First-principles data

At the DFT-r2SCAN level, Pd2GeSi (Pmn21) shows an atomic volume of 15.4 Å3/atom.

At the r2SCAN+U level, Be2F8MoRb (R-3, no. 148) shows an atomic volume of 14.0 Å3/atom.

According to DFT-r2SCAN, B4PtSc (Pbam, no. 55) has an atomic volume of 9.9 Å3/atom.

At the DFT-r2SCAN level, BaInMg (Pnma, no. 62) shows an atomic volume of 33.5 Å3/atom.

At the DFT-r2SCAN level, BaGa2Sr4 (Cmmm, no. 65) shows an atomic volume of 42.1 Å3/atom.

According to DFT-r2SCAN, Ti3Cu2In2 (Cmmm) has an atomic volume of 16.8 Å3/atom.

According to DFT-r2SCAN, O6PbTi2Zn (C2/c, no. 15) has an atomic volume of 14.7 Å3/atom.

At the DFT-r2SCAN level, O2PTi3 (P-3m1, no. 164) shows an atomic volume of 11.7 Å3/atom.

At the DFT-r2SCAN level, Mg3MnPd12 (P4/mmm, no. 123) shows an atomic volume of 15.1 Å3/atom.

At the DFT-r2SCAN level, N3RuSr (P2/m, no. 10) shows an atomic volume of 14.6 Å3/atom.

At the DFT-r2SCAN level, CsRbCdGe (Amm2) shows an atomic volume of 39.7 Å3/atom.

According to DFT-r2SCAN, Al2PdY3 (P4/mmm, no. 123) has an atomic volume of 22.8 Å3/atom.

According to DFT-r2SCAN, AuPt4Si3Sr2 (P-4m2, no. 115) has an atomic volume of 19.2 Å3/atom.

According to DFT-r2SCAN, La3Ni4Sn2 (C2/m) has an atomic volume of 21.5 Å3/atom.

According to DFT-r2SCAN, AgRh4Zn5 (P4/mmm, no. 123) has an atomic volume of 13.7 Å3/atom.

According to DFT-r2SCAN, AcIK2O6 (Fm-3m, no. 225) has an atomic volume of 16.1 Å3/atom.

According to r2SCAN+rVV10, Ag2MgS4Sb (I-4, no. 82) has an atomic volume of 24.2 Å3/atom.

At the DFT-r2SCAN level, CuO4PdSr2 (P4/mmm, no. 123) shows an atomic volume of 13.6 Å3/atom.

According to r2SCAN+rVV10, C9H20ClO3PV (P-1, no. 2) has an atomic volume of 8.8 Å3/atom.

According to r2SCAN+rVV10, K2RbSe4Ta (I-42m, no. 121) has an atomic volume of 32.5 Å3/atom.

At the DFT-r2SCAN level, Au7Bi2 (R-3m, no. 166) shows an atomic volume of 21.2 Å3/atom.

According to r2SCAN+rVV10, C8H6Br2CuN2 (C2/m, no. 12) has an atomic volume of 11.5 Å3/atom. Experimentally, it has a volume of 11.80 Å³/atom (138 K, diffraction).

According to DFT-r2SCAN, Ge3MgPt4Sr2 (P-4m2, no. 115) has an atomic volume of 19.9 Å3/atom.

According to DFT-r2SCAN, HfMn4Pt15 (P4/mmm, no. 123) has an atomic volume of 15.2 Å3/atom.

At the DFT-r2SCAN level, MnNiPtIn (F-43m) shows an atomic volume of 15.2 Å3/atom.

According to r2SCAN+rVV10, KO2PdRb2 (Pnnm, no. 58) has an atomic volume of 23.3 Å3/atom.

At the DFT-r2SCAN level, MnSbSn (Fmmm, no. 69) shows an atomic volume of 21.6 Å3/atom.

According to DFT-r2SCAN, In4MgSn4 (I4/mmm, no. 139) has an atomic volume of 26.2 Å3/atom.

At the r2SCAN+rVV10 level, RbSbSnTe3 (P21/m, no. 11) shows an atomic volume of 37.9 Å3/atom.

At the DFT-r2SCAN level, MoN4Sr3 (Pbca, no. 61) shows an atomic volume of 18.5 Å3/atom. In experiments on MoN4Sr3 (Pbca), the volume is 18.28 Å³/atom (diffraction).

At the DFT-r2SCAN level, Ga5Tb3 (Pnma, no. 62) shows an atomic volume of 21.1 Å3/atom.

At the r2SCAN+U level, GeNiO3 (Pmma, no. 51) shows an atomic volume of 11.1 Å3/atom.